At the HISS level, ordered Hf0.5Zr0.5SnSe2Te2 in C2/m shows a theoretical bandgap of 0.00 eV.

According to r2SCAN-L, TiNiSi2 in P4/nmm has a theoretical bandgap of 0.00 eV.

At the HSE06 level, ordered Mg1.5Zn0.5GeO3 in Pm shows a theoretical bandgap of 3.25 eV.

At the vdW-DF-cx level, Zr3SiSe in Cmcm shows a theoretical bandgap of 0.00 eV.

According to OFR2, K2AgRhH6 in P-3m1 (at the lattice parameters of Rb2AgRhH6) has a theoretical bandgap of 2.25 eV.

At the DSH level, Li9NS3 in Pm-3m shows a theoretical bandgap of 4.32 eV.

At the r2SCAN level, CuIrSnS4 in Imma shows a theoretical bandgap of 0.92 eV.

At the evGW0@PBEsol level, CdZn3S2Se2 in Amm2 shows a theoretical bandgap of 2.24 eV.

According to HSE06, ordered GaP0.125As0.625Sb0.25 in R3m has a theoretical bandgap of 0.36 eV.

At the GW (G0W0@HSE06) level, LaPbSbO6 in P312 (at 10 GPa) shows a theoretical bandgap of 4.69 eV.

At the HSE06 level, ordered Ga2.5Al0.5N2Sb in P3m1 shows a theoretical bandgap of 0.00 eV.

According to WC, AuBe in P213 has a theoretical bandgap of 0.00 eV. Measurements on AuBe (P213) find a band gap of 0 eV (a metal, no gap).

At the HSE06 level, ScAg3As2O8 in C2/m (4 GPa) (remark: doubtful: two programs disagree under PBEsol) shows a theoretical bandgap of 2.71 eV.

According to r2SCAN0, OsRuFe2P8 in C2/m (uniaxially strained by +2% along [001]) has a theoretical bandgap of 2.41 eV.

At the LDA level, NaLuRuH6 in F-43m shows a theoretical bandgap of 2.49 eV.

According to LDA, Ca2Bi2AlBO8 in Cm has a theoretical bandgap of 2.73 eV.

According to r2SCAN+D3(BJ), ordered Mg0.4Cd0.6S0.2Se0.8 in R3m has a theoretical bandgap of 1.60 eV.

According to HSE06, MnSeF in P3m1 (shear strain of +0.75% between the [11-20] and [1-100] directions) has a theoretical bandgap of 0.00 eV.

According to WC, ordered RbAl0.25Ga0.75Si0.5Ge0.5 in Imm2 (uniaxially strained by +2.4% along [001]) has a theoretical bandgap of 0.00 eV.

At the LDA level, LiTiIrSn in F-43m shows a theoretical bandgap of 0.96 eV.

According to HSE06, Sr2InTaO6 in Fm-3m (on the lattice of Sr2FeTaO6) has a theoretical bandgap of 6.25 eV. In experiments on unstrained Sr2InTaO6 (P21/c), the band gap is 3.84 eV (powder, diffuse reflectance).

At the LDA level, Cd6HgSe3Te4 in R3m shows a theoretical bandgap of 0.00 eV.

At the vdW-DF3-opt1 level, ordered K0.5Rb0.5MgSb in P4mm shows a theoretical bandgap of 1.21 eV.

At the HSE06 level, InGeSbI6 in P312 shows a theoretical bandgap of 1.48 eV.